Calculated properties

Formula & Symmetry & Case & experiment & Method & Remark & Result \\
\hline
ordered Sn0.5Ge0.5C4 & #160 & - & - & GGA-PBE & - & N(E) within ~0.2 eV of E_F 0.132 states/eV per atom \\
NiCoCu2In2 & #187 & - & - & GGA-PBE & - & N(E) within ~0.2 eV of E_F 0.707 states/eV per atom; spin polarization near the Fermi level -26.33 %; max. atomic spin moment m_s 0.654 Bohr magnetons \\
CrNiAs & #189 & +1.5% uniaxial strain along [11-20], other dimensions held & - & LDA & - & mean nearest-neighbour distance 2.321 Å; shortest Cr–neighbor distance in the first coordination shell 2.435 Å; longest Cr bond length in the first coordination shell 3.103 Å \\
TaWCN & P-6 & - & - & vdW-DF-cx & doubtful: it includes the strain energy of another functional's geometry & ΔE_f -0.54 eV per atom \\
CoFe2O4 & #227 & -3% biaxial strain in the (001) plane & - & GGA-PBE & - & N(E) within ~0.4 eV of E_F 0.755 states/eV per atom; spin polarization near the Fermi level -93.46 %; max. atomic spin moment m_s 2.250 Bohr magnetons \\
Ta2NbVO10 & #6 & - & - & SevenNet-l3i5 (machine-learned potential) & - & lowest zone-centre optic mode frequency (negative when imaginary) -155.7 1/cm \\
Li2AuGe & F-43m & - & - & RPBE & - & N(E) within ~0.2 eV of E_F 0.255 states/eV per atom; mean Fermi velocity ⟨v_F⟩ 9.781 10⁵ m/s \\
InTe & - & ultrathin sheet, +2% biaxial strain in its plane & - & PW91 & - & IP 5.40 eV \\
stannite Cu2HgGeS4 & I-42m & +2.25% biaxial strain in the (001) plane, other dimensions held & unstrained Cu2HgGeS4 (high-temperature orthorhombic, Pmn21): band gap 1.6 eV & HSE03 & - & theoretical energy band gap 0.71 eV \\
CsYZn8 & #12 & - & - & PET-OMat-S (machine-learned potential) & without LO-TO splitting & top zone-centre optical mode 195 1/cm \\
ordered GaAs0.5Sb0.5 & #25 & +2% biaxial strain in the (001) plane & - & CHGNet 0.3.0 (machine-learned potential) & - & E_strain 1.913 meV/atom; average in-plane stress (tensile positive) 0.571 GPa \\
ordered In0.5Ga0.5P & #156 & +0.8% biaxial strain in the (0001) plane & unstrained In0.5Ga0.5P (alloy, F-43m): highest zone-centre phonon 372 cm⁻¹ (infrared transmission) & GFN1-xTB (tight binding) & without LO-TO splitting & top zone-centre optical mode 336 1/cm \\
ordered BaZr0.5Ti0.5O3 & #99 & +2% biaxial strain in the (001) plane, other dimensions held & unstrained BaZr0.5Ti0.5O3 (alloy, Pm-3m): band gap 3.3 eV (diffuse reflectance) & PBE0 & - & theoretical energy band gap 4.46 eV \\
hexagonal-diamond Ge & #194 & +1.2% shear strain between [11-20] and [0001] & - & GFN1-xTB (tight binding) & - & lowest zone-centre optic mode frequency (negative when imaginary) 49.10 1/cm \\
Sr2ZrHfO6 & Cm & - & - & SevenNet-l3i5 (machine-learned potential) & doubtful & ΔE_f -3.28 eV per atom \\
Zr3CN2 & #71 & - & - & GGA-PBE & - & ΔE_f -1.53 eV per atom \\
AgCl & #186 & - & AgCl (Fm-3m): band gap 3.25 eV (indirect) & GGA-PBEsol & - & theoretical energy band gap 1.04 eV \\
ordered AlAs0.5P0.5 & #115 & -1.5% uniaxial strain along [001] & - & PBE+D3(BJ) & - & ε(0) 10.7 \\
InGa2N3 & P3m1 & +1% biaxial strain in the (0001) plane & - & GLLB-SC & - & theoretical energy band gap 1.07 eV \\
alpha-Mg3Bi2 & #164 & - & formation enthalpy -36.5 kcal/mol & PET-MAD-S 1.6 (machine-learned potential) & - & ΔE_f -0.32 eV per atom \\
SnSi2Ge3 & Imm2 & +0.5% uniaxial strain along [001] & - & r2SCAN+SOC & - & theoretical energy band gap 0.44 eV \\
In2B2N3P & #156 & - & - & PBE+D3(BJ) & - & mean atomic volume 13.1 Å3/atom \\
rutile TiO2 & P42/mnm & +3.6% biaxial strain in the (001) plane, other dimensions held & unstrained TiO2 (rutile, P42/mnm): electronic permittivity 7.37 (weighted mean over directions), refractive index 2.58 (single crystal, at 633 nm) & GGA-PBEsol & - & lowest zone-centre optic mode frequency (negative when imaginary) -168.4 1/cm; average ε_∞ 7.835; zero-frequency electronic refractive index (directional average) 2.799 \\
Sr2MnVO6 & #123 & - & - & PET-OMat-S (machine-learned potential) & without LO-TO splitting & top zone-centre optical mode 617 1/cm \\